DFT results

Within DFT-HSE06, LaSbS₂Br₂ [P2₁/c] is found to have a calculated smallest valence-to-conduction band separation at the same k-point of 3.20 eV.
Within AM05, cubic perovskite KMnF3 [Pm-3m] is found to have a calculated smallest valence-to-conduction band separation at the same k-point of 2.66 eV.
NaH3Se2O6 [P21/c] was studied in revTPSS, where its calculated smallest valence-to-conduction band separation at the same k-point equals 4.52 eV. Experiment gives it an optical gap of 4.9 eV (single crystal, 298 K, approximate value, optical absorption edge).
Cs₂ZnGe₃Te₈ [P2₁2₁2₁] was studied in revPBE (remark: it relaxed far from the starting structure), where its calculated smallest valence-to-conduction band separation at the same k-point equals 0.68 eV. In the lab, it shows a band gap of 1.07 eV (orthorhombic).
SiS2-type BeCl₂ was studied in r2SCANh, where its calculated smallest valence-to-conduction band separation at the same k-point equals 8.22 eV.
K₃SmAs₂S₈ [C2/c] (on the r2SCAN+rVV10 structure) was studied in DFT-HSE06 (remark: 4f levels left out), where its calculated smallest valence-to-conduction band separation at the same k-point equals 2.90 eV. Measurements on it find a band gap of 2.2 eV (UV/vis/NIR spectroscopy).
Na₂ZnGe₂Se₆ [I4/mcm] was studied in rev-vdW-DF2, where its calculated smallest valence-to-conduction band separation at the same k-point equals 1.24 eV.
NbI5 [P-1] (on the r2SCAN+rVV10 structure) was studied in HLE17, where its calculated smallest valence-to-conduction band separation at the same k-point equals 0.90 eV.
Within r2SCAN0, AgNbO3 [Pbcm] is found to have a calculated smallest valence-to-conduction band separation at the same k-point of 4.36 eV. Experimentally, it has a band gap of 2.8 eV (polycrystal, UV-vis absorption).
Within LC-ωPBE, Cs₂Ag₂TiS₄ [P4₂/mcm] (on the r2SCAN+rVV10 structure) is found to have a calculated smallest valence-to-conduction band separation at the same k-point of 7.68 eV.
Within r2SCAN0, Tm₂CdS₄ thiospinel (on the r2SCAN structure) (remark: 4f levels left out) is found to have a calculated smallest valence-to-conduction band separation at the same k-point of 3.11 eV. As measured, it has an optical gap of 2.4 eV (spinel, approximate, optical absorption).
Within r2SCAN0, Eu₃Sb₄S₉ [Pnma] is found to have a calculated smallest valence-to-conduction band separation at the same k-point of 1.76 eV.
KSi₂P₃ [C2/c] was studied in DFT-PBEsol, where its calculated smallest valence-to-conduction band separation at the same k-point equals 1.02 eV.
Within DFT-r2SCAN, orthorhombic Ag2SO4 [Fddd] is found to have a calculated smallest valence-to-conduction band separation at the same k-point of 1.95 eV.
Within HSE06 with spin-orbit coupling, spinel CdIn₂S₄ (on the r2SCAN structure) is found to have a calculated smallest valence-to-conduction band separation at the same k-point of 2.32 eV. As measured, it has a smallest direct gap of 2.5 eV (300 K, reflectivity).
perovskite KZnF₃ [Pm3̄m] was studied in B3LYP, where its calculated smallest valence-to-conduction band separation at the same k-point equals 7.85 eV.